Within DFT (PBE), Pb2BiTaO6 [Amm2] is found to have a ΔHf of -1.71 eV/atom.
Within PET-MAD-S 1.6 (machine-learned potential), NbTi [No. 25] is found to have a ΔHf of 0.09 eV/atom.
AgInO [No. 111] was studied in DFT (PBEsol), where its ΔHf equals -0.22 eV/atom.
HfGeSi2O8 [No. 35] was studied in DFT (r2SCAN) (remark: doubtful: it includes the strain energy of another functional's geometry), where its ΔHf equals -2.66 eV/atom.
Within DFT (LDA), SnZnPAs [No. 24] is found to have a ΔHf of -0.10 eV/atom.
Ga2GeSiO7 [No. 8] was studied in DFT (PBEsol), where its ΔHf equals -2.09 eV/atom.
Within WC, Al5Nb [No. 182] (remark: doubtful: it includes the strain energy of another functional's geometry) is found to have a ΔHf of -0.21 eV/atom.
Within DFT (PBEsol), Ru2TiCrO8 [No. 10] (remark: doubtful) is found to have a ΔHf of -1.77 eV/atom.
GeGa4Te7 [P-3m1] was studied in vdW-DF, where its ΔHf equals -0.20 eV/atom.
Within DFT (PBE), Li3BIn [No. 221] is found to have a ΔHf of 0.33 eV/atom.
Within DFT (LDA), bismuth manganite [No. 99] (remark: doubtful: it includes the strain energy of another functional's geometry) is found to have a ΔHf of -1.57 eV/atom.
natrite (soda ash) was studied in rSCAN (remark: doubtful: it includes the strain energy of another functional's geometry), where its ΔHf equals -1.88 eV/atom. When it is measured, the formation enthalpy is -1130 kJ/mol (298 K).
MgTe [F-43m] was studied in DFT (PBEsol), where its ΔHf equals -0.82 eV/atom. Experimentally, MgTe (P63mc) has a formation enthalpy of -208 kJ/mol, or -1.08 eV/atom (powder, tabulated experimental enthalpy).
Within DFT (r2SCAN), AlYN2 [No. 166] (remark: doubtful: it includes the strain energy of another functional's geometry) is found to have a ΔHf of -1.44 eV/atom.
Pd3Cd3As2 [Pm] was studied in DFT (PBEsol), where its ΔHf equals -0.22 eV/atom.
MoHfN2 [No. 187] was studied in DFT (LDA), where its ΔHf equals -1.32 eV/atom.
Mo2N [R-3m] was studied in PBE+D3(BJ), where its ΔHf equals -0.33 eV/atom. When Mo2N (phase not stated) is measured, the formation enthalpy is -19.5 kcal/mol (298.15 K, combustion calorimetry).
Within DFT (PBEsol), fluorite-type magnesium fluoride is found to have a ΔHf of -3.39 eV/atom. As measured, MgF2 (P42/mnm) has a formation enthalpy of -3.8811 eV/atom (298 K).
Within DFT (PBE), Ni3CaSi7 [No. 167] is found to have a ΔHf of -0.34 eV/atom.
Within DFT (LDA), h-boron nitride [No. 194] (started as P63/mmc) (remark: doubtful: it includes the strain energy of another functional's geometry) is found to have a ΔHf of -1.54 eV/atom. Experimentally, it has a formation enthalpy of -253.9 kJ/mol, or -1.316 eV/atom (hexagonal, 298 K).
β-silicon nitride (started as P63/m) was studied in SCAN (remark: doubtful: it includes the strain energy of another functional's geometry), where its ΔHf equals -1.24 eV/atom. Experimentally, Si3N4 (P63/m) has a formation enthalpy of -828 kJ/mol (powder, 298.15 K, fluorine combustion calorimetry).
Within DFT (PBE), AlGa3In2As6 [No. 156] is found to have a ΔHf of -0.30 eV/atom.
Within SevenNet-0 (machine-learned potential), fluorite titania [No. 225] is found to have a ΔHf of -2.88 eV/atom. As measured, TiO2 (phase not stated) has a formation enthalpy of -944.7 kJ/mol (298 K).
A sheet of Bi3SbTe6 was studied in optB86b-vdW (remark: doubtful: it includes the strain energy of another functional's geometry), where its ΔHf equals -0.12 eV/atom.